Calculated properties

## In$_{7}$Sn$_{5}$ (space group Pmm2, no. 25)
SG4 results
electronic density of states near the Fermi level (within about 0.4 eV): 0.466 states/eV per atom

## RbBe$_{4}$As$_{3}$ (space group P4/mmm, no. 123), neutral Rb vacancy, 32-site supercell
OFR2 results
calculated largest energy gap near the Fermi level: 0.769 eV
calculated HOMO-LUMO energy gap ΔE$_{HL}$: 0.000 eV

## Na$_{4}$LiI$_{5}$ (space group Immm, no. 71), (100) face, d$_{slab}$ = 8.9 Å
DFT-PBEsol results
ionisation energy: 5.7 eV

## AuAgSb (space group F-43m)
DFT-PBEsol results
remark: without LO-TO splitting
top zone-centre optical mode: 135 cm^-1

## RhPt$_{2}$Al$_{4}$ (space group R-3m, no. 166)
DFT-HSE06 results
calculated E$_{gap}$: 0.0 eV

## Ag$_{2}$PdSnF$_{8}$ (space group P-1, no. 2), (110) face, d$_{slab}$ = 11.2 Å
DFT-PBEsol results
E$_{surf}$: 0.1 J/m2

## TaRh$_{2}$Al, film, in (110) orientation,, thickness ≈ 10 Å, Sn substituted for the outermost Al
N12 results
work function Φ: 4.1 eV

## InAlP2 (space group Pmm2), neutral O interstitial, 24-atom cell
DFT-HSE06 results
calculated largest energy gap near the Fermi level: 2.058 eV
calculated HOMO-LUMO energy gap ΔE$_{HL}$: 2.058 eV
measured: Al0.5In0.5P (alloy, F-43m): smallest direct gap = 2.69 eV (film, 5 K)